Crystal	Symmetry	System	Theory	Remark	Result	observed
Ba2SrGa2As4	C2/m	electron carriers	r2SCAN with spin–orbit coupling	The undoped crystal's own electrons and holes change the coefficient by 10 μV/K or more up to 10¹⁸ per cm³ at 300 K, up to 10¹⁹ at 600 K and up to 10²⁰ at 900 K, and the second set's often at heavier doping and lower temperature too. Those values hang on the gap, and on giving electrons and holes the same relaxation time. r2SCAN usually makes a gap too narrow. HSE06 gives these bands a gap of 0.44 eV	300 K Seebeck coefficient when doped to 1e+18 carriers per cubic centimeter -283 μV/K; 300 K Seebeck coefficient when doped to 1e+19 carriers per cubic centimeter -261 μV/K; 300 K Seebeck coefficient when doped to 1e+20 carriers per cubic centimeter -109 μV/K; 300 K Seebeck coefficient when doped to 1e+21 carriers per cubic centimeter -12 μV/K	-
Al3CrS6	R3	-	r²SCAN	without LO-TO splitting	ω_max(Γ) 415 1/cm	-
orthorhombic perovskite CaHfO3	-	free holes	HSE06 with spin–orbit coupling	-	300 K Seebeck coefficient when doped to 1e+18 carriers per cubic centimeter 584 μV/K; 300 K Seebeck coefficient when doped to 1e+19 carriers per cubic centimeter 389 μV/K; 300 K Seebeck coefficient when doped to 1e+20 carriers per cubic centimeter 214 μV/K; 300 K Seebeck coefficient when doped to 1e+21 carriers per cubic centimeter 93 μV/K	-
CrHfTaO6	P42nm	-	r2SCAN+U	-	mean on-site force constant Φii of Cr 324 N/m; mean on-site force constant Φii of Hf 345 N/m; mean on-site force constant Φii of Ta 456 N/m; mean on-site force constant Φii of O 231 N/m	-
α′-AlH3	-	at a temperature of 600 K	r²SCAN	-	percentage ratio of third-order to harmonic forces under classical thermal sampling 27; four-phonon scattering as a percentage of all scattering of heat-carrying phonons 12; coherence contribution to lattice thermal conductivity in percent 6	-
C8H8Cl2N4Zn	Ccce	-	r2SCAN+rVV10	-	centroid of the Zn-projected phonon DOS 150 1/cm; centroid of the C-projected phonon DOS 857 1/cm; centroid of the N-projected phonon DOS 727 1/cm; centroid of the H-projected phonon DOS 1680 1/cm; centroid of the Cl-projected phonon DOS 141 1/cm	-
M'-type GdTaO4	-	-	r²SCAN	-	per-axis rms displacement of Gd atoms from equilibrium at 298 K 0.063 Å; per-axis rms displacement of Ta atoms from equilibrium at 298 K 0.057 Å; per-axis rms displacement of O atoms from equilibrium at 298 K 0.078 Å	-
Bi2Te	P-3m1	-	r2SCAN+rVV10	without LO-TO splitting	ω_max(Γ) 137 1/cm	-
Sc3TlB	Pm-3m	-	r²SCAN	-	vibrational Helmholtz free energy at 50 K 39 meV per atom; vibrational Helmholtz free energy at 100 K 35 meV per atom; vibrational Helmholtz free energy at 200 K 16 meV per atom; vibrational Helmholtz free energy at 298 K -13 meV per atom; vibrational Helmholtz free energy at 600 K -141 meV per atom; vibrational Helmholtz free energy at 1000 K -370 meV per atom	-
BiGa2Al(BO3)4	C2	-	r²SCAN	-	refractive index for light polarized at θ = 43° from z and φ = 0° from x 1.840; refractive index for light polarized at θ = 47° from z and φ = 180° from x 1.932; refractive index nb (E ∥ b) 1.938	-
Ca3La3(BO3)5	P63mc	-	r²SCAN	-	distance between the nearest boron and oxygen atoms 1.36 Å; distance between the nearest calcium and oxygen atoms 2.31 Å; distance between the nearest lanthanum and oxygen atoms 2.50 Å	-
α-NbPd3	-	-	r²SCAN	-	volume per atom 15.3 Å^3/atom	volume 15.01 Å³/atom (diffraction)